According to PBEsol, intermetallic SrAu2AgZn2 (P-3m1, #164) has a formation enthalpy of -0.40 eV atom⁻¹.
According to MACE-MPA-0 (machine-learned potential), intermetallic MgAu3In2 (P-3m1, #164) has a formation enthalpy of -0.29 eV atom⁻¹.
According to mBEEF, CaYS2 (P63/mmc) has a formation enthalpy of -2.20 eV atom⁻¹.
According to PET-OMat-S (machine-learned potential), intermetallic Fe2Pt3Co (C2/m, #12) has a formation enthalpy of -0.20 eV atom⁻¹.
According to LDA, Zn3HgS3Se (Amm2, #38) (remark: doubtful: it includes the strain energy of another functional's geometry) has a formation enthalpy of -0.66 eV atom⁻¹.
Experimentally, MoCo3 (P63/mmc) has a formation enthalpy of -21.2 kJ/mol (298 K, solid-electrolyte emf data). At the PBEsol level, intermetallic MoCo3 (Pmmn, #59) shows a formation enthalpy of -0.08 eV atom⁻¹.
At the r2SCAN level, In4P2NSb (P3m1, #156) shows a formation enthalpy of -0.06 eV atom⁻¹.
According to PBEsol, Ba3InO4F (I4/mcm, #140) has a formation enthalpy of -2.59 eV atom⁻¹.